Calculated properties

- orthorhombic Ni4O5 in Cmcm, No. 63: MACE-MPA-0 (machine-learned potential) bulk modulus 197 GPa
- hexagonal magnesium monosulfide (MgS) in P63mc, No. 186: PBEsol lowest optical phonon at the zone centre (negative if imaginary) 60.04 cm⁻¹, mean electronic relative permittivity 4.143, long-wavelength refractive index (mean over directions) 2.035, birefringence (extraordinary less ordinary index) 0.013 [expt.: MgS (Fm-3m): refractive index = 2.268 (at 589 nm, 298 K); MgS (rock-salt, Fm-3m): electronic permittivity = 5.11]
- orthorhombic NbSi4TiW2 in Pmm2, No. 25: r2SCAN lattice constant a 3.120 Å, lattice constant b 7.944 Å, lattice constant c 4.817 Å, density 8.635 g/cm³, mean distance to the nearest neighbour 2.592 Å, shortest distance from W to its first shell of neighbours 2.565 Å
- rhombohedral C3Hf4N in R-3m, No. 166: WC density of states within about 0.2 eV of the Fermi level 0.152 states/eV per atom
- WMoS2Se2 in P-6m2: r2SCAN mean electron mass 0.44 electron masses
- rhombohedral B4Co3Mg3O12 in R3, No. 146: r2SCAN net moment 0.14 μB per atom
- boron antimonide (BSb), atomically thin sheet, +2.4% biaxial strain in its plane: HSE06 theoretical band gap 0.65 eV
- ordered Bi2S0.5Se2.5, atomically thin sheet: PBE0@PBE (remark: doubtful) electron affinity 4.51 eV
- trigonal GeSi5 in P3m1, No. 156: GW (G0W0@PBE) theoretical smallest direct gap 1.984 eV
- Bi2PbTe4, atomically thin sheet: r2SCAN mean in-plane Young's modulus of the sheet 75.42 N/m
- orthorhombic AsBiMg5P2Zn in Amm2, No. 38: r2SCAN+D3(BJ) mean electron mass 0.37 electron masses
- tetragonal cadmium diarsenide (CdAs2) in I4122, No. 98: PBEsol volume 24.5 Å³ per atom
- hexagonal Fe3GeZr2 in P63/mmc, No. 194, -3.6% biaxial strain in the (0001) plane: PBE theoretical band gap 0.00 eV
- tetragonal InNaO in P4/mmm, No. 123: PBE energy of formation -0.91 eV per atom
- trigonal Bi4PbTe7 in P-3m1, No. 164: GFN1-xTB (tight binding) volume 30.3 Å³ per atom
- cubic FeGeIrV in F-43m, No. 216, on the lattice of VFeCoGe: LDA density of states within about 0.2 eV of the Fermi level 0.910 states/eV per atom, mean Fermi velocity 2.034 10⁵ m/s, spin polarisation near the Fermi level 73.12 %, largest spin moment on one atom 1.221 μB
- hexagonal ordered Si0.5Ge0.5 in P-6m2, No. 187: LDA volume 20.6 Å³ per atom
- monoclinic GeInSb3SnTe8 in Pm, No. 6: PET-OMat-S (machine-learned potential) lowest optical phonon at the zone centre (negative if imaginary) 20.24 cm⁻¹
- ZrRu2 in P63/mmc: r2SCAN density 9.909 g/cm³, mean distance to the nearest neighbour 2.690 Å, lattice constant a 5.146 Å, lattice constant c 8.576 Å, mean distance from the Zr site to its 16 nearest neighbours 3.068 Å [expt.: a = 5.14, c = 8.51 Å (C14)]
- monoclinic MoReS4 in Cm, No. 8: optB88-vdW energy of formation -0.78 eV per atom
- ferberite (ferrous tungstate) in P2/c, No. 13, -1% uniaxial strain along [001]: PET-OMat-S (machine-learned potential) energy relative to the unstrained cell 0.614 meV/atom, uniaxial stress, positive in tension -1.711 GPa
- trigonal N3NbTiZr in P3m1, No. 156, +5.4% shear strain between [11-20] and [0001]: PBEsol mean distance to the nearest neighbour 2.122 Å, shortest distance from Ti to its first shell of neighbours 2.074 Å, longest distance from Ti to its first shell of neighbours 2.210 Å
- Sn2GeSiO8 in Cmm2: PBEsol energy of formation -1.97 eV per atom
- trigonal AlAsB2P2 in P3m1, No. 156, -1.2% uniaxial strain along [0001]: PBE+D3 lowest optical phonon at the zone centre (negative if imaginary) 102.9 cm⁻¹
- monoclinic Ge2PdPt3Si2 in Pm, No. 6, +1.6% uniaxial strain along [100]: rev-vdW-DF2 density of states within about 0.2 eV of the Fermi level 0.255 states/eV per atom
- LaScO3 in R-3c, at 6 GPa: PBEsol mean electron mass 1.01 electron masses
- low kalsilite (AlKO4Si): PBEsol volume 14.5 Å³ per atom [expt.: volume = 14.32 Å³/atom (diffraction)]
- trigonal CMo2N3Ti2 in P3m1, No. 156, -1.5% uniaxial strain along [0001]: optB88-vdW (remark: doubtful) net moment 0.13 μB per atom
- rhombohedral Ir3O8Ru in R-3, No. 148, -2.4% biaxial strain in the (0001) plane, other dimensions held: PBE mean distance to the nearest neighbour 1.965 Å, shortest distance from O to its first shell of neighbours 1.965 Å, longest distance from O to its first shell of neighbours 1.996 Å
- trigonal ordered In0.25Al0.75N in P3m1, No. 156, -1% biaxial strain in the (0001) plane: PBEsol static permittivity 9.6
- rhombohedral Al2FeO6Ru in R3, No. 146, +0.75% biaxial strain in the (0001) plane: PBEsol (remark: doubtful) strain normal to the (0001) plane -0.663 %
- Cu2BiCl in R3m: RPBE (remark: doubtful) mean Fermi velocity 7.179 10⁵ m/s